Computed values

According to r²SCAN+rVV10, ordered Sc<sub>0.25</sub>Ga<sub>0.75</sub>N in Cm, No. 8 has a shear modulus of 79 GPa and a Young's modulus of 206 GPa.
At the HSE06+D3 level, rhombohedral arsenic telluride shows a volume of 26 Å³ per atom. Experiment gives As2Te3 (C2/m) a volume of 28.47 Å³/atom (diffraction).
At the r²SCAN level, a ZnZrGe<sub>2</sub>(111) slab in P4/nmm, No. 129 shows a work function of 4.3 eV.
According to r²SCAN, Ga<sub>3</sub>Fe<sub>2</sub>Mn in Cmmm, No. 65 has a mean energy of a set of vacancies of 1.03 eV.
According to evGW0, AlGeTe in R-3m, No. 166 has a calculated band gap of 1.4 eV.
At the r²SCAN level, a Hg<sub>4</sub>AgSe<sub>5</sub>(11-20) slab in R3m, No. 160 (slab: large) shows an adsorption energy of H by r2SCAN of -0.683 eV.
According to r²SCAN+rVV10, Ge4As2Te7 in R-3m has a volume of 27 Å³ per atom.
According to r²SCAN+rVV10, In<sub>5</sub>CuSe<sub>8</sub> in P-42m, No. 111 has a formation energy of -0.6 eV per atom.
At the r²SCAN+rVV10 level, PtYAs in P6<sub>3</sub>/mmc, No. 194 shows a formation energy of -1.4 eV per atom.
According to r²SCAN+rVV10, the (10-10) surface of Ta2Cr3Si in P63/mmc (no spin) has a surface energy of 3.6 J/m².
According to r²SCAN+U, Hf<sub>2</sub>Ba<sub>3</sub>O<sub>7</sub> in I4/mmm, No. 139 has a calculated band gap of 4.2 eV.
At the r²SCAN level, CdY<sub>2</sub> in P6<sub>3</sub>/mmc, No. 194 shows a density of 5.69 g/cm³, an energy above competing phases of 33 meV/atom, a cohesive energy of 3.35 eV/atom and a states at Fermi level of 0.37 per eV per atom.
At the r²SCAN level, TiGe in Pnma (no spin) shows a volume of 16 Å³ per atom.
At the r²SCANh level, monoclinic Rb4BiInI10O30 in C2 shows a magnetic moment of 0.0 μB per atom.
According to r²SCAN, a Zr<sub>4</sub>HfN(100) slab in C2/c, No. 15 has a work function of 3.7 eV.
According to r²SCAN, Gd8Al7SbO24 in P-1 (remark: the magnetic order is undecided) has a magnetic moment of 0.0 μB per atom.
At the r²SCAN level, Na2Mg3Br8 in R-3m shows a magnetic moment of 0.0 μB per atom.
According to r²SCAN, NiMg<sub>2</sub>Ca<sub>2</sub>As<sub>3</sub> in P6<sub>3</sub>/mmc, No. 194 has a shear modulus of 41 GPa and a Young's modulus of 100 GPa.
At the r²SCAN+rVV10 level, HgCu<sub>2</sub>GeTe<sub>2</sub>Se<sub>2</sub> in C2, No. 5 shows a shear modulus of 23 GPa and a Young's modulus of 61 GPa.
At the r²SCAN+rVV10 level, InGaAs2 in I-42d shows a shear modulus of 37 GPa and a Young's modulus of 93 GPa.
According to GGA-PBEsol, Al<sub>3</sub>Zr<sub>5</sub>N in P6<sub>3</sub>/mcm, No. 193 has a density of 5.68 g/cm³, an energy above competing phases of 45 meV/atom and a states at Fermi level of 0.60 per eV per atom.
According to r²SCAN, a RuBe<sub>8</sub>Cd<sub>15</sub>O<sub>24</sub>(-131) slab in P1, No. 1 has a surface energy of 0.8 J/m².
At the derived from a search for surface states (r²SCAN) level, MgGeAs2 in I-42d (remark: may differ on a face or cut of like energy) shows a share of the crystal's semilocal gap that the face keeps of 72 %.
According to r²SCAN, Gd<sub>3</sub>La in P6<sub>3</sub>/mmc, No. 194 has a mean energy of a set of vacancies of 1.86 eV.